Cr2SiB2 (P63/mmc) was studied in DFT (r2SCAN), where its cell volume per atom equals 9.7 A^3/atom. ScF3 (scandium fluoride) (Pnma) was studied in hybrid DFT (HSE06), where its calculated energy gap equals 8.34 eV. Within r2SCAN+U, CsCo3O6 (C2) is found to have an E_f of -1.24 eV per atom. NdMnSiH (P4/nmm) was studied in DFT (r2SCAN), where its crystallographic density Dx equals 5.84 g cm⁻³, its decomposition energy ΔEd (compound minus competing phases) equals -25 meV atom⁻¹ and its density of states at the Fermi level equals 0.03 per eV per atom. In experiments on HgI2 (P42/nmc), the volume is 39.46 Å³/atom (diffraction). Within r2SCAN+D4, HgI2 (mercuric iodide) (Cmce) is found to have a cell volume per atom of 42.4 A^3/atom. Within r2SCAN+U, Ba2AgMoO6 (P4/mnc) is found to have an E_f of -2.22 eV per atom. LiMoCl4 (P2/m) was studied in r2SCAN+rVV10, where its largest site-resolved magnetic moment equals 1.96 μ_B, its net magnetization equals 0.00 T and its energy by which FM order is favored over the best competing order equals -68 meV per magnetic atom. Ca9Ag5Si4 (P4/mmm) was studied in DFT (r2SCAN), where its cell volume per atom equals 28.5 A^3/atom. Within DFT (r2SCAN), BiPd6Te3 (C2/m) is found to have a modulus of rigidity (G) of 24 GPa and a Young's modulus of 67 GPa. BiSi2BO4(BO3)2 (C2) was studied in DFT (r2SCAN), where its magnetization M equals 0.00 μB per atom. CaGe3Br8 (R-3m) was studied in r2SCAN+rVV10, where its cell volume per atom equals 29.8 A^3/atom. LiTaMoO6 (P21212) (gap: HSE06, wavelength: 589, thickness: 500) was studied in r2SCAN+rVV10 with independent particles and HSE06's gap, at 589 nm, where its 589 nm refractive index equals 2.22 and its 589 nm birefringence equals 0.105.